Calculated properties

When NbBiSr2O6 [I4/m, No. 87] is calculated with DFT (PBE), the ρ is 6.298 g cm⁻³, the avg. NN distance r_NN is 2.157 angstrom, the unit cell dimension a is 5.920 angstrom, the unit-cell edge length c is 8.625 angstrom and the average distance from the Nb site to its 6 nearest neighbors is 2.003 angstrom.

We ran DFT (PBE) on GeTiO4 [Cmmm] (on the lattice of GeSiO4) (remark: without LO-TO splitting) and found that its highest optical phonon frequency at Γ is 960 cm-1.

When C2SiN4 [Cc, No. 9] is calculated with HSE06@PBE, the calculated E_g^dir is 3.107 eV.

When Zr3HfSe8 [P-43m, No. 215] (at 2 GPa) is calculated with DFT (PBEsol), the unit cell dimension a is 6.479 angstrom, the ρ is 6.619 g cm⁻³, the avg. NN distance r_NN is 2.644 angstrom, the distance from hafnium to the closest atom in its first coordination shell is 2.563 angstrom, the largest Hf–ligand distance in the first coordination shell is 2.563 angstrom and the relative change in volume ΔV/V_0 is -2.106 %.

When Ta2TiSi6 [C222, No. 21] is calculated with DFT (PBEsol), the D(E) averaged from about 0.2 eV below to about 0.2 eV above E_F is 0.236 states/eV per atom.

When LaRbS2 [R-3m, No. 166] (+2% equibiaxial strain in (0001), other strain components zero) is calculated with DFT (PBE), the calculated electronic band gap is 2.75 eV. In the lab, LaRbS2 (R-3m) shows an optical gap of 3.84 eV (at room temperature, from photoluminescence excitation spectra, on an Eu-doped single crystal).

When Li2NbOsO6 [R3] (-1.6% biaxial strain in the (0001) plane) is calculated with DFT (PBE), the strain along the (0001) plane normal is 1.299 %.

We ran DFT (PBE) on GeS2O6 [P2_1/c, No. 14] and found that its Debye temperature from elastic constants is 422.4 K.